Calculated properties

Task: estimate the PBEsol result for NbLaSn2O6 in Fm-3m (remark: without LO-TO splitting).
Answer: highest Γ-point phonon frequency 836 cm-1

Task: estimate the PBE result for Li3As in P6/mmm (remark: without LO-TO splitting).
Answer: highest Γ-point phonon frequency 487 cm-1

In the lab, InN (F-43m) shows a highest zone-centre phonon of 457 cm⁻¹ (film, Raman scattering).
Q: What does PET-OMat-S (machine-learned potential) give for B1 InN (remark: without LO-TO splitting)?
A: The highest Γ-point phonon frequency is 257 cm-1.

Task: estimate the PBE+D3(BJ) result for CaHBr in P4/nmm (under biaxial strain of +2% in the (001) plane, other dimensions fixed) (remark: without LO-TO splitting).
Answer: highest Γ-point phonon frequency 994 cm-1

Experimentally, unstrained Bi2Te3 (tetradymite, R-3m) has a highest zone-centre phonon of 134 cm⁻¹ (Raman spectroscopy).
Q: What does PBE+D3(BJ) give for Bi2Te3 in R-3m (+1.6% biaxial strain in the (0001) plane, other dimensions held) (remark: without LO-TO splitting)?
A: The highest Γ-point phonon frequency is 135 cm-1.

Task: estimate the PBE result for NiV2 in Fm-3m (pressure: 12 GPa) (remark: without LO-TO splitting).
Answer: highest Γ-point phonon frequency 257 cm-1

Q: What does MACE-MPA-0 (machine-learned potential) give for Ti4Ta4CN7 in Amm2 (remark: without LO-TO splitting)?
A: The highest Γ-point phonon frequency is 633 cm-1.

Q: What does PBE give for TaPb2YO6 in Amm2 (remark: without LO-TO splitting)?
A: The highest Γ-point phonon frequency is 768 cm-1.